First-principles data

DFT-PBE run on CsBa₂Ta₃O₈S₂ (P4/mmm) finished: calculated bandgap = 1.3 eV
r²SCAN+rVV10 run on Cr(NH₃)₂F₃ (C2/m) finished: largest site-resolved magnetic moment = 2.36 μB, saturation magnetic polarisation Js = 0.00 T, FM stabilisation energy against the most favourable competing order = -20 meV per magnetic atom
r²SCAN+U+rVV10 run on KPdCrF₆ (F4̄3m) finished: V/N = 15 Å3/atom
HSEsol run on LiLaSiS₄ (Ama2) finished: calculated bandgap = 3.5 eV [experimental value: band gap = 3.71 eV]